## TiSrO3 (space group R3m), biaxially strained by +2.25% in the (11-20) plane
rigid-ion Morse (force field) results
remark: doubtful
volume: 12.5 Å³/atom
experiment: unstrained TiSrO3 (Pm-3m): volume 11.91 Å³/atom (diffraction)

## beta-NaFeO2-type MgSiN2
DFT-r2SCAN results
volume: 10.6 Å³/atom

## SnTe2 (space group P63mc)
r²SCAN+rVV10 results
volume: 31.9 Å³/atom

## Al6PAs5 (space group Pm)
GFN1-xTB (tight binding) results
volume: 21.6 Å³/atom